DFT results

wurtzite MgSe in No. 186 (under biaxial strain of +1.2% in the (10-10) plane) was studied in PET-MAD-S 1.6 (machine-learned potential), where its volume equals 27 Å³ per atom.
Within r2SCAN+rVV10, tetragonal Co4PtSc5 in No. 123 is found to have a volume of 16 Å³ per atom.
Within GAM, hexagonal BiLi3 in No. 194 is found to have a volume of 23 Å³ per atom.
monoclinic ORb2Se2Zn2 in No. 12 (ε_[100] = -1%, uniaxial) was studied in DFT (PBEsol), where its volume equals 23 Å³ per atom.
orthorhombic RuTaV3W in No. 44 was studied in PET-OMat-S (machine-learned potential), where its volume equals 15 Å³ per atom.
ZrV4W in F-43m was studied in PET-OMat-S (machine-learned potential), where its volume equals 15 Å³ per atom.
tetragonal CsKSe in No. 131 was studied in mBEEF, where its volume equals 45 Å³ per atom.
Within hybrid DFT (HSE06), In6BiPt3 in Cm is found to have a volume of 24 Å³ per atom.
orthorhombic GeSi2VW2 in No. 65 was studied in PET-MAD-S 1.6 (machine-learned potential), where its volume equals 14 Å³ per atom.
Within DFT (PBEsol), rhombohedral Ga4InP3Sb2 in No. 160 (under biaxial strain of +1.5% in the (0001) plane) is found to have a volume of 25 Å³ per atom.
Within PET-MAD-S 1.6 (machine-learned potential), La3ZnIn2 in P4/mmm (+1.5% biaxial strain in the (001) plane) is found to have a volume of 29 Å³ per atom.
Within DFT (PBEsol), wurtzite BeTe in P63mc (at 4 GPa) is found to have a volume of 21 Å³ per atom.
CuAlSiSe4 in I-4 was studied in DFT (r2SCAN), where its volume equals 23 Å³ per atom.
cubic antiperovskite Sr3SiO in Pm-3m was studied in DFT (LDA), where its volume equals 24 Å³ per atom. Experiment gives Sr3SiO (Pnma) a volume of 25.54 Å³/atom (diffraction).
hcp Cd was studied in PET-OMAD-S (machine-learned potential), where its volume equals 21 Å³ per atom. Experimentally, Cd (P63/mmc) has a volume of 21.59 Å³/atom (diffraction).
Within DFT (r2SCAN), orthorhombic Nb in No. 66 is found to have a volume of 18 Å³ per atom. In experiments on Nb (Im-3m), the volume is 18.07 Å³/atom (diffraction).
rhombohedral Al4AsInN4 in No. 160 was studied in hybrid DFT (HSE06), where its volume equals 13 Å³ per atom.
rhombohedral BaRh2Si in No. 166 was studied in DFT (PBEsol), where its volume equals 21 Å³ per atom.
Within DFT (PBEsol), trigonal Be2MgP2 in No. 164 is found to have a volume of 14 Å³ per atom.
Within DFT (PBEsol), chalcopyrite N2SnZn in No. 122 is found to have a volume of 13 Å³ per atom.
Cu3Sn in P63/mmc (+3% biaxial strain in the (11-20) plane) was studied in HISS, where its volume equals 15 Å³ per atom. As measured, unstrained Cu3Sn (Cmcm) has a volume of 14.29 Å³/atom (293 K, diffraction).
MgHgSe2 in P-4m2 was studied in PET-OMat-S (machine-learned potential), where its volume equals 29 Å³ per atom.
trigonal Au2CaGa2Sc in No. 164 (at p = 8 GPa) was studied in DFT (LDA), where its volume equals 17 Å³ per atom.
Within hybrid DFT (HSE06), orthorhombic ordered Cd0.5Hg0.5S in No. 26 is found to have a volume of 26 Å³ per atom.